Calculated properties

Formula; Symmetry; System; experiment; Theory; Remark; Result
HfSTe; -; sheet, +2.25% biaxial strain in its plane; -; HSE06@PBE; -; calculated lowest direct bandgap 1.609 eV
orthorhombic CaCsI₂Br; Pmmm; biaxial ε∥ = +2%, (001) plane; -; RPBE; -; volume 49.6 Å3/atom
TiRhAl2; R-3m; -; -; PET-OMat-S (machine-learned potential); -; volume 15.5 Å3/atom
trigonal manganese germanium nitride; P3m1; biaxial ε∥ = -2%, (0001) plane; unstrained MnGeN2 (Pna21): ordered moment = 3.5 μB (for Mn, 298 K); DFT (PBE); "not the ground state; doubtful"; "mean density of states in a window of roughly ±0.2 eV centred on EF 0.483 states/eV per atom; spin polarization P close to the Fermi level -50.42 %; largest on-site spin moment 2.221 μB; E_strained − E_unstrained 7.080 meV atom⁻¹"
trigonal Cd₆Te₅Se; P31m; biaxial ε∥ = +0.8%, (0001) plane; -; SevenNet-l3i5 (machine-learned potential); -; "E_strained − E_unstrained 0.873 meV atom⁻¹; average in-plane normal stress (+ tensile, − compressive) 0.491 GPa"
monoclinic AgLi₂F₃; C2/m; -; -; PET-MAD-S 1.6 (machine-learned potential); doubtful: it relaxed to a cell whose proportions differ from the given one's by over 8%; ΔEf -2.43 eV per atom
trigonal ordered Na₀.₅Li₀.₅Se; P3m1; -; -; PBE+D3(BJ)-ATM; -; ΔEf -0.86 eV per atom
orthorhombic ordered Cd₀.₂₅Zn₀.₇₅S₀.₅Te₀.₅; Cmm2; biaxial ε∥ = +2%, (010) plane; -; PET-MAD-S 1.6 (machine-learned potential); -; volume 26.0 Å3/atom
HfTiSe4; -; sheet, +4% uniaxial strain along a shortest lattice vector; -; DFT (PBE); -; calculated VBM–CBM gap 0.00 eV
YSc2InN4; P4/mmm; -; -; DFT (PBE); -; elastic-constant Debye temperature TD 636.3 K
Ti4CrC5; C2/m; -; -; DFT (PBE); -; ΔEf -0.61 eV per atom
orthorhombic WPb₃O₅BrCl; Cmcm; (010) biaxial strain, ε∥ = -3%, ε⊥ = 0; -; DFT (r2SCAN); doubtful; me* 2.33 m0
tetragonal CdK₂H₂Br₂; P4/mmm; -; -; AM05+U; -; harmonic average of the effective mass of holes over crystal directions 0.471 m0
monoclinic SbP₄TaO₁₀; Pc; -; -; DFT (PBE); doubtful; harmonic average of the effective mass of holes over crystal directions 1.688 m0
trigonal AlBP₂; P3̄m1; -; -; PBE+D3(BJ); doubtful: the cell's symmetry or starting geometry may have kept it from a lower structure; "lattice constant a 3.251 Å; length of lattice vector c 13.12 Å; ρ 2.757 g cm⁻³; mean nearest-neighbor separation 2.090 Å; shortest B–neighbor distance in the first coordination shell 1.913 Å; largest B–ligand distance in the first coordination shell 1.913 Å"
CoNi3Si8; Pmmm; at 15 GPa; -; DFT (r2SCAN); doubtful; mean density of states in a window of roughly ±0.4 eV centred on EF 0.115 states/eV per atom
NbMoSe2Te2; P-6m2; at 3 GPa; -; vdW-DF-cx; -; volume 22.0 Å3/atom
hexagonal ScTlS₂; P6₃/mmc; biaxial ε∥ = +2%, (0001) plane; -; DFT (PBEsol); -; "lowest Γ-point phonon frequency excluding acoustic modes (imaginary reported as negative) 34.70 cm⁻¹; ⟨ε∞⟩ 9.066; orientationally averaged refractive index in the long-wavelength limit 3.011"
B2NP; Cm; +1.5% biaxial strain in the (001) plane; -; DFT (PBE); doubtful; me* 0.47 m0
rhombohedral zinc tin trioxide; R3m; biaxial ε∥ = +2.4%, (0001) plane; -; PET-MAD-S 1.6+D3(BJ) (machine-learned potential); -; volume 11.9 Å3/atom
zinc-blende CdS; F-43m; -; volume = 24.81 Å³/atom (diffraction); PBE+D3(BJ); -; volume 24.9 Å3/atom
trigonal Hg₃S₂Se; P3̄m1; -; -; DFT (LDA); doubtful; mean density of states in a window of roughly ±0.2 eV centred on EF 0.408 states/eV per atom
orthorhombic ordered Sn₀.₅Ge₀.₁₂₅Si₀.₃₇₅; Pmm2; biaxial ε∥ = -2.4%, (010) plane; -; hybrid DFT (HSE06); doubtful: the step to a band edge, which was taken from another method's bands, may not hold here; calculated VBM–CBM gap 0.17 eV
LaScO3; Pmm2; -; -; MACE-MPA-0 (machine-learned potential); without LO-TO splitting; highest optical phonon frequency at Γ 544 cm⁻¹